According to DFT-r2SCAN, Nb3MoN4 in P-6m2 has a mean atomic volume of 10 Å³/atom.
At the PET-MAD-S 1.6 (machine-learned potential) level, LiZnN in F-43m shows a mean atomic volume of 10 Å³/atom. Experimentally, it has a volume of 9.67 Å³/atom (diffraction).
At the PET-OMAD-S (machine-learned potential) level, rock-salt sodium hydride shows a mean atomic volume of 14 Å³/atom. Measurements on NaH (Fm-3m) find a volume of 14.53 Å³/atom (diffraction).
According to DFT-PBEsol, Mg3HgSe4 in P-43m has a mean atomic volume of 27 Å³/atom.
According to DFT-r2SCAN, AgCuSn2 in P-3m1 has a mean atomic volume of 21 Å³/atom.
According to PET-OMAD-S (machine-learned potential), LiPdAl2 in Fm-3m has a mean atomic volume of 14 Å³/atom. Experimentally, LiPdAl2 (Fm-3m) has a volume of 13.81 Å³/atom (diffraction).
According to DFT-PBE, TaVMoC2 in R3m has a mean atomic volume of 12 Å³/atom.
According to PET-OMAD-S (machine-learned potential), Ca3MgO4 in Pm-3m has a mean atomic volume of 13 Å³/atom.
At the DFT-PBE level, InAl2NAs2 in I-4m2 (under biaxial strain of +1% in the (001) plane) shows a mean atomic volume of 20 Å³/atom.
According to DFT-PBE, TiMoGe in P3m1 has a mean atomic volume of 17 Å³/atom.
According to LAK, wurtzite AlN in P63mc (+1% biaxial strain in the (0001) plane) has a mean atomic volume of 11 Å³/atom. In experiments on unstrained AlN (P63mc), the volume is 10.43 Å³/atom (diffraction).
According to DFT-PBE, zinc-blende indium phosphide (uniaxially strained by -2.4% along [111]) has a mean atomic volume of 26 Å³/atom. Experiment gives unstrained InP (F-43m) a volume of 25.41 Å³/atom (diffraction).
At the SCAN level, layered LiRhO2 shows a mean atomic volume of 9 Å³/atom.
At the DFT-PBEsol level, Al2PAs in P-4m2 shows a mean atomic volume of 22 Å³/atom.
According to DFT-PBEsol, RbLuS2 in R-3m has a mean atomic volume of 25 Å³/atom. Experimentally, it has a volume of 26.25 Å³/atom (293 K, diffraction).
According to DFT-r2SCAN, WCo2Ag in P4/mmm has a mean atomic volume of 13 Å³/atom.
At the DFT (LDA) level, rock-salt hafnium carbide shows a mean atomic volume of 12 Å³/atom.
At the DFT-PBEsol level, moissanite-6H (silicon carbide) (under biaxial strain of +2.4% in the (11-20) plane) shows a mean atomic volume of 11 Å³/atom. Experimentally, unstrained SiC (6-layer polytype, P63mc) has a volume of 10.36 Å³/atom (diffraction).
According to DFT-PBE, alpha-zirconium has a mean atomic volume of 23 Å³/atom. In experiments on it, the volume is 23.28 Å³/atom (diffraction).
At the MACE-MPA-0 (machine-learned potential) level, Na2Te in Fm-3m shows a mean atomic volume of 32 Å³/atom. Experimentally, Na2Te (Fm-3m) has a volume of 32.60 Å³/atom (diffraction).
According to EAM (force field), TiAgAl2 in P4/mmm (remark: doubtful: it relaxed to a cell whose proportions differ from the given one's by over 8%) has a mean atomic volume of 17 Å³/atom.
At the rigid-ion Morse (force field) level, SrMg3O4 in Pm-3m shows a mean atomic volume of 12 Å³/atom.
At the DFT (LDA) level, B2 ScRu in Pm-3m (under biaxial strain of -1% in the (001) plane) shows a mean atomic volume of 15 Å³/atom. As measured, unstrained ScRu (Pm-3m) has a volume of 16.43 Å³/atom (diffraction).
At the DFT-PBEsol level, silver in Fm-3m (at p = 9 GPa) shows a mean atomic volume of 16 Å³/atom. In the lab, Ag (Fm-3m) at ambient pressure shows a volume of 17.05 Å³/atom (293 K, diffraction).
According to DFT-r2SCAN, BaGe in Cmcm has a mean atomic volume of 33 Å³/atom. Experimentally, it has a volume of 32.45 Å³/atom (diffraction).
According to TPSS, magnesium aluminate spinel has a mean atomic volume of 10 Å³/atom. In the lab, it shows a volume of 9.87 Å³/atom (diffraction).
According to DFT-r2SCAN, FeAs2 in Pnnm (-1.5% uniaxial strain along [100]) has a mean atomic volume of 15 Å³/atom. Measurements on unstrained FeAs2 (Pnnm) find a volume of 15.24 Å³/atom (diffraction).
According to DFT-PBEsol, GeSiC2 in R3m (+3% biaxial strain in the (0001) plane) has a mean atomic volume of 12 Å³/atom.
According to DFT-PBEsol, antifluorite diiridium phosphide has a mean atomic volume of 14 Å³/atom. As measured, it has a volume of 14.19 Å³/atom (diffraction).
According to DFT-PBEsol, CaZn2Sb2 in P-3m1 has a mean atomic volume of 25 Å³/atom. In experiments on it, the volume is 25.50 Å³/atom (diffraction).
According to PET-OMAD-S (machine-learned potential), PdBiSe in P213 has a mean atomic volume of 22 Å³/atom.
According to DFT-PBEsol, fcc gold has a mean atomic volume of 17 Å³/atom. Measurements on Au (Fm-3m) find a volume of 16.88 Å³/atom (293 K, diffraction).